HfZrN2 [P-6m2], -3.6% biaxial strain in the (0001) plane by PBEsol → mean density of states in a window of roughly ±0.2 eV centred on E_F 0.290 states/eV per atom, elastic strain energy 60.05 meV atom⁻¹, average in-plane stress (σ_xx + σ_yy)/2 (tensile > 0) -23.69 GPa
Ruddlesden–Popper Ba3O7Zr2 by optB88-vdW → directionally averaged hole effective mass (harmonic mean) 1.370 m_e
BNO2, nanosheet, -1% uniaxial strain in its plane, at right angles to a shortest lattice vector by PBEsol (remark: without LO-TO splitting) → highest Γ-point phonon frequency 1322 1/cm
trigonal HfO4Sn [P-3m1, trigonal], -2% biaxial strain in the (0001) plane by PBE+D3(BJ) → elastic strain energy 14.90 meV atom⁻¹, average in-plane stress (σ_xx + σ_yy)/2 (tensile > 0) -8.622 GPa
A-type yttrium(III) oxide, +3% biaxial strain in the (11-20) plane by PBEsol (remark: without LO-TO splitting) → highest Γ-point phonon frequency 497 1/cm [measured: unstrained Y2O3 (Ia-3): highest zone-centre phonon = 592 cm⁻¹ (powder, Raman)]
trigonal LiORbS [P3m1, trigonal] by r2SCAN0 → calculated lowest direct bandgap 2.932 eV
rhombohedral BGa3P4 [R3m, rhombohedral] by r2SCAN → directionally averaged hole effective mass (harmonic mean) 0.241 m_e
orthorhombic Hf2O8TiZr [C222, orthorhombic], +3% biaxial strain in the (001) plane by PBEsol → unit-cell parameter a 5.718 Å, b 10.63 Å, c 5.357 Å, density 6.367 g/cc, mean nearest-neighbour (NN) spacing 2.007 Å, min. Ti–1NN distance 1.957 Å
rhombohedral Ni2PdPt [R-3m, rhombohedral] by PBE → bare c-axis plasma frequency ω_p,c 5.773 eV, ρ × λ (directional average) 5.558 10⁻¹⁶ Ω m², product of resistivity and electron mean free path in the ab plane 5.305 10⁻¹⁶ Ω m², out-of-plane (c-axis) ρλ product 6.145 10⁻¹⁶ Ω m²
Sb2S3 [R-3m] by LDA → G_VRH 32.12 GPa, isotropic Young's modulus in the Voigt–Reuss–Hill (VRH) scheme 79.05 GPa, elastic stiffness coefficient c11 114.8 GPa, elastic stiffness coefficient c12 32.99 GPa, elastic stiffness coefficient c13 29.05 GPa, elastic stiffness coefficient c33 55.93 GPa
monoclinic Ge2O8SiSn [C2/m, monoclinic], -0.5% biaxial strain in the (001) plane by r2SCAN → largest O–ligand distance in the first coordination shell 2.027 Å, out-of-plane strain normal to (001) 0.524 %
hexagonal GaInLa [P-6m2, hexagonal], -1.5% biaxial strain in the (10-10) plane by PBEsol → c 4.312 Å, density 7.115 g/cc, mean nearest-neighbour (NN) spacing 2.844 Å, min. In–1NN distance 2.589 Å, largest In–ligand distance in the first coordination shell 2.609 Å, out-of-plane strain normal to (10-10) 0.897 %
Fe2CoPd2Ni3 [C2/m], +1.6% biaxial strain in the (010) plane by EAM (force field) → elastic strain energy 4.785 meV atom⁻¹, average in-plane stress (σ_xx + σ_yy)/2 (tensile > 0) 3.823 GPa
tetragonal AgLiSe [P4/nmm, tetragonal], +1% biaxial strain in the (001) plane by PBE+D3(BJ) → calculated E_gap 0.39 eV
WMoN2 [P63/mmc], -1.6% biaxial strain in the (0001) plane by PET-MAD-S 1.6 (machine-learned potential) → elastic strain energy 9.686 meV atom⁻¹, average in-plane stress (σ_xx + σ_yy)/2 (tensile > 0) -10.11 GPa
tetragonal AgIn [P4/mmm, tetragonal], +1% biaxial strain in the (110) plane by r2SCAN → volume 20.6 Å³ per atom